Q: What does PET-OMAD-S (machine-learned potential) give for AlTaO4 in Cmmm?
A: The volume per atom is 10.3 Å³/atom.
Measurements on AlTaO4 (C2/m) find a volume of 11.73 Å³/atom (diffraction).

Task: estimate the HSE06 result for chalcopyrite ZnSnP2 (+1.6% uniaxial strain along [001]).
Answer: calculated minimum direct energy gap 1.597 eV, strain-induced change in total energy 1.456 meV per atom and tension-positive uniaxial stress 1.299 GPa
Experiment gives unstrained ZnSnP2 (I-42d) a band gap of 1.66 eV.

Q: What does PET-OMat-S (machine-learned potential) give for SrLaPd2As2 in P-3m1?
A: The G_VRH is 27.04 GPa, the Hill Young's modulus E_H is 72.14 GPa, the C11 is 134.1 GPa, the C12 is 85.99 GPa, the C13 is 39.05 GPa and the C33 is 89.67 GPa.

Task: estimate the r²SCAN result for LiScSSe in P3m1.
Answer: volume per atom 21.1 Å³/atom